Computed values

CoPdSi (space group P-62m) (spins alternating (0001) planes) was studied in PBEsol, where its net magnetic moment equals 0.00 μB/atom. Within PBEsol, In2ScBN4 (space group P3m1, no. 156) (remark: without LO-TO splitting) is found to have a highest zone-center phonon frequency of 1125 cm-1. the titanium indium aluminum carbide Ti6InAlC2 (space group P4/mmm, no. 123) was studied in PBEsol (remark: without LO-TO splitting), where its highest zone-center phonon frequency equals 687 cm-1. Within LDA, Ti3MoSi4 (space group Pmmm) is found to have a volume of 13.8 Å³/atom. Within PET-OMat-S (machine-learned potential), the nickel gold zinc germanide NiAuZn2Ge2 (space group R3m, no. 160) is found to have a volume of 17.2 Å³/atom. Within PBE, Hf3Nb4 intermetallic (space group Fmm2, no. 42) (-0.5% [010] uniaxial strain) is found to have a density of states within about 0.2 eV of the Fermi level of 1.546 states/eV per atom, an energy relative to the unstrained cell of 0.334 meV/atom and a uniaxial stress, positive in tension of -0.588 GPa. ordered W0.5Mo0.5N (space group Pmma, no. 51) (+3% [010] uniaxial strain) was studied in r2SCAN, where its longest distance from Mo to its first shell of neighbours equals 2.201 Å and its mean transverse strain equals -0.730 %. In experiments on WNiO4 (P2/c), the formation enthalpy is -270.9 kcal/mol (298 K). Within LDA, wolframite-type WNiO4 (moments aligned ferromagnetically) (remark: doubtful: it includes the strain energy of another functional's geometry) is found to have a formation energy of -1.95 eV/atom. Within PBEsol, an atomically thin sheet of molybdenum rhenium selenide MoReSe4 (+1.6% in-plane uniaxial strain perpendicular to the shortest lattice vector, other dimensions fixed) is found to have a density of states within about 0.2 eV of the Fermi level of 0.490 states/eV per atom. Within HSE06, TiSiO4 (space group Cmmm, no. 65) (+2.4% [100] uniaxial strain) is found to have a theoretical smallest direct gap of 2.677 eV. ZrSnS2Se2 (space group P2/m, no. 10) was studied in rev-vdW-DF2, where its volume equals 24.8 Å³/atom. Within PBEsol, FeCo2Ni4Au intermetallic (space group Pmm2, no. 25) is found to have a formation energy of 0.04 eV/atom. Within PW91, B4 MgO (pressure: 6 GPa) is found to have a hole mass (harmonic mean over directions) of 0.874 m_e. When SnSe (Pnma) is measured, the band gap is 0.83 eV (orthorhombic Pnma layered, 295 K, near-infrared absorption spectroscopy). alpha-SnSe (space group Pnma, no. 62) was studied in SCAN, where its theoretical band gap equals 0.77 eV. Within PET-OMat-S (machine-learned potential), the palladium cobalt silicide PdCo7Si4 (space group Pmm2, no. 25) is found to have a lowest optical phonon at the zone centre (negative if imaginary) of -122.8 cm⁻¹. the potassium silver selenide K5AgSe3 (space group P-62m, no. 189) (+1.5% (0001) biaxial strain) was studied in PBEsol (remark: without LO-TO splitting), where its highest zone-center phonon frequency equals 165 cm-1. sulvanite Cu3NbS4 (space group P-43m) (+2% uniaxial strain along [001], other dimensions held) was studied in r2SCAN, where its energy relative to the unstrained cell equals 2.220 meV/atom and its uniaxial stress, positive in tension equals 1.913 GPa. Within PBEsol, ordered W0.5Mo0.5Si2 (space group P4/mmm, no. 123) (+1% [110] uniaxial strain) is found to have a volume of 13.4 Å³/atom. Al4Hf8CN3 (space group P-3m1, no. 164) ((0001) biaxial strain, ε∥ = +4.5%, ε⊥ = 0) was studied in PBEsol, where its mean distance to the nearest neighbour equals 2.461 Å, its shortest distance from Hf to its first shell of neighbours equals 2.271 Å and its longest distance from Hf to its first shell of neighbours equals 2.286 Å. Measurements on Fe (Im-3m) find an ordered moment of 2.175 μB (α, for Fe, 300 K, spin moment). bcc Fe (starting from orthorhombic Fmmm) was studied in revPBE, where its density of states within about 0.2 eV of the Fermi level equals 0.951 states/eV per atom, its mean Fermi velocity equals 3.981 10⁵ m/s, its spin polarisation near the Fermi level equals 47.43 % and its largest spin moment on one atom equals 2.254 μB. Within HSE06@PBE, ordered Ge0.5Si2.5N4 (space group Pm, no. 6) (-3% (001) biaxial strain) is found to have a theoretical smallest direct gap of 5.846 eV. Experiment gives Mg0.5Zn0.5O (alloy, P63mc) a band gap of 4.5 eV (film). Within HSE06@PBE, ordered Mg0.5Zn0.5O (space group Cm, no. 8) (+0.75% (001) biaxial strain) is found to have a theoretical band gap of 3.67 eV. Within PBEsol, the gallium aluminum arsenide Ga4Al3As7 (space group R3m, no. 160) (ordering with R3m symmetry, 14% of pairs unlike) is found to have a lattice constant a of 4.011 Å, a lattice constant c of 68.71 Å, a density of 4.603 g/cm³ and a mean distance to the nearest neighbour of 2.454 Å. MgCaAsI (space group Pmm2, no. 25) was studied in PBE, where its volume equals 37.3 Å³/atom.